r²SCAN+rVV10 run on AgC2N2H4S in P-1 finished: mean Ag Bader volume = 20.7 Å3, mean C Bader volume = 9.0 Å3, mean N Bader volume = 14.9 Å3, mean H Bader volume = 4.8 Å3, mean S Bader volume = 26.1 Å3
r²SCAN shifted to the HSE06 gap run on MgTa2Rh3Sb3 in Cc finished: long-wavelength limit of the optical refractive index n∞ = 3.88, electronic contribution to the dielectric constant = 15.1, index of refraction at 589 nm = 5.04, Δn (long-wavelength limit) = 0.019, Δn(589 nm) = 0.259, absorption threshold for vertical transitions at α = 1 μm⁻¹ = 1.99 eV
r²SCAN+rVV10 run on K4TlCl5 in I4/m finished: average electron effective mass = 0.69 m0
DFT-r2SCAN run on BaSc(BO3)2 in C2/c finished: hole band mass in a direction inclined at 3° to [100] = 3.5 m0, hole effective mass along b = 7.1 m0, mh at 3° to the (001) plane normal = 7.9 m0
DFT-r2SCAN run on Hf4BiSbP2 in P-6m2 finished: interband part of Im ε(ω) at a photon energy of 0.5 eV = 54, interband part of Im ε(ω) at a photon energy of 0.75 eV = 44, interband part of Im ε(ω) at a photon energy of 1 eV = 33, interband part of Im ε(ω) at a photon energy of 1.25 eV = 27, interband part of Im ε(ω) at a photon energy of 1.5 eV = 24, interband part of Im ε(ω) at a photon energy of 2 eV = 15
r²SCAN+rVV10 run on C12H38CuO14S8 in P-1 finished: H–O nearest-neighbor distance = 1.01 Å, H–C nearest-neighbor distance = 1.09 Å, O–S nearest-neighbor distance = 1.44 Å, Cu–O nearest-neighbor distance = 1.96 Å
DFT-r2SCAN run on Gd2W2O9 in Pbcn finished: hole effective mass along b = 1.1 m0, hole mass parallel to the c-axis = 5.4 m0
DFT-r2SCAN run on Ba2LaBiO6 in R-3 finished: mean atomic volume = 17.1 Å3/atom
DFT-r2SCAN run on Hf2TaGa2 in P4/mbm finished: mean Hf Bader volume = 15.2 Å3, mean Ta Bader volume = 21.4 Å3, mean Ga Bader volume = 19.6 Å3
DFT-r2SCAN run on Co3Ga in Fm-3m finished: enthalpy of formation = -0.08 eV per atom
DFT-HSE06 run on monoclinic Cu2GeS3 in Cc finished: calculated smallest direct gap = 1.20 eV, calculated E_gap with SO coupling = 1.19 eV [experiment: band gap = 1.59 eV (exciton photoluminescence)]
r²SCAN+rVV10 run on NaPbVO4 in P21/m finished: effective mass of electrons in the [101] direction = 1.5 m0, electron effective mass at 7° from [10−1] = 2.9 m0, me*[010] = 3.5 m0
DFT-r2SCAN run on BaMg6Sn6 in Immm finished: L* = 85, CIELAB a* (+ red, − green) = -2, colour coordinate b* = -2, metric chroma C*ab = 2
DFT-HSE06 run on LiGe2MoO6 in C2/c finished: maximum absolute local magnetic moment on Mo (atomic-sphere integration) = 1.66 μB
DFT-r2SCAN run on Pd7Au5 in C2/m finished: enthalpy of formation = -0.06 eV per atom
r²SCAN + SOC run on PbHg2Cl6 in P-1 finished: SOC-induced valence-band spin splitting = 0.00 meV, valence-band linear Rashba/Dresselhaus spin-splitting coefficient = 0.00 eV Å, conduction-electron spin splitting = 0.00 meV, coefficient α of the linear-in-k spin splitting in the conduction band = 0.00 eV Å